DFT results

rhombohedral Ba2BiSbO6 was studied in r²SCAN, where its static relative permittivity equals 31.
Within r²SCAN+U and HSE06, CaNi2O4 (P2/c) is found to have a static relative permittivity of 10.
Within r²SCAN and r²SCAN+rVV10, Bi2SnSe4 (R-3m) is found to have a static relative permittivity of 103.
LiTiSi2O6 (C2/c) was studied in r²SCAN+U and HSE06, where its static relative permittivity equals 12.
Within r²SCAN, CsH2AsO4 (Fdd2) is found to have a static relative permittivity of 6. Measurements on CsH2AsO4 (I-42d) find a static permittivity of 61 (single crystal, along a, unclamped).
Within r²SCAN and HSE06, Gd2MoO6 (I4_1/acd) is found to have a static relative permittivity of 15.
Sn2(BF4)F3 (Pnma) was studied in r²SCAN and r²SCAN+rVV10, where its static relative permittivity equals 13.
BaCaCoN2 (C2/m) was studied in r²SCAN and HSE06, where its static relative permittivity equals 19.
Rb2MoSe4 (Pnma) was studied in r²SCAN and r²SCAN+rVV10, where its static relative permittivity equals 8.
Within r²SCAN, ZrTiSnO6 (P4_2nm) is found to have a static relative permittivity of 39.
AgBi2VO6 (R3) was studied in r²SCAN, where its static relative permittivity equals 33.
Within r²SCAN+U and HSE06, HfVO4 (C2/m) is found to have a static relative permittivity of 14.
Within r²SCAN, LiMgAsO4 (Pnma) is found to have a static relative permittivity of 8.
Y2CuFeO6 (P2_1/c) was studied in r²SCAN+U and HSE06, where its static relative permittivity equals 22.
CaH2P2O7 (C2/c) was studied in r²SCAN, where its static relative permittivity equals 6.
Within r²SCAN and r²SCAN+rVV10, LaI3 (Cmcm) is found to have a static relative permittivity of 9.
Within r²SCAN, La4Si2O7Se3 (I41/amd) is found to have a static relative permittivity of 18.
β-MgMoO4 was studied in r²SCAN, where its static relative permittivity equals 7. When it is measured, the static permittivity is 7 (polycrystal, microwave measurement).
CdGaPS (R3m) was studied in r²SCAN, where its static relative permittivity equals 10.
Bi4SnTe7 (P-3m1) was studied in r²SCAN and r²SCAN+rVV10, where its static relative permittivity equals 105.
Within r²SCAN, La3GaO6 (Cmc2_1) is found to have a static relative permittivity of 17.
Ba2Co(OH)6 (P21/c) was studied in r²SCAN+U and HSE06, where its static relative permittivity equals 13.
FePS (P21/c) was studied in r²SCAN, where its static relative permittivity equals 28.
Within r²SCAN and r²SCAN+rVV10, HgP2 (P-3m1) is found to have a static relative permittivity of 19.
Within r²SCAN and r²SCAN+rVV10, Ba(AsF6)2 (P1) is found to have a static relative permittivity of 5.
Within r²SCAN+rVV10 and HSE06, MnH2C6O4S (C2/c) is found to have a static relative permittivity of 5.
BiAuO2 (P21/m) was studied in r²SCAN, where its static relative permittivity equals 27.
Within r²SCAN, Ga2Si2O7 (C2/m) is found to have a static relative permittivity of 12.
Sr2Ca2As2O (I4/mmm) was studied in r²SCAN and r²SCAN+rVV10, where its static relative permittivity equals 18.
Within r²SCAN, chalcopyrite CdGeP2 is found to have a static relative permittivity of 13. When it is measured, the static permittivity is 12.02 (chalcopyrite).
Within r²SCAN, CaPdF6 (R-3) is found to have a static relative permittivity of 5.
Within r²SCAN, Tb3SbO7 (Cmcm) is found to have a static relative permittivity of 31.